monoclinic Sn2SrS3 in C2/m
functional: AM05
mean atomic volume: 25.1 A^3/atom

hexagonal ordered SrZnGe0.5Sn0.5 in P-6m2
functional: MACE-MPA-0 (machine-learned potential)
mean atomic volume: 26.9 A^3/atom

tetragonal SnBeGe2P4 in I-4
functional: HSE06
mean atomic volume: 20.5 A^3/atom

rock-salt InN in Fm-3m, -1.6% biaxial strain in the (110) plane
functional: PBEsol
mean atomic volume: 12.3 A^3/atom
lab value: unstrained InN (P63mc): volume = 15.39 Å³/atom (diffraction)

cubic Ga2Sc6N in Fm-3m, +1% biaxial strain parallel to (001)
functional: PBEsol
mean atomic volume: 18.5 A^3/atom

triclinic Zn2AgI5 in P1
functional: PBEsol
mean atomic volume: 36.5 A^3/atom

CrNb2CN2 in Immm
functional: PET-OMat-S (machine-learned potential)
mean atomic volume: 10.6 A^3/atom

tetragonal In2CaSe4 in I422
functional: r2SCAN+D3(BJ)
mean atomic volume: 27.2 A^3/atom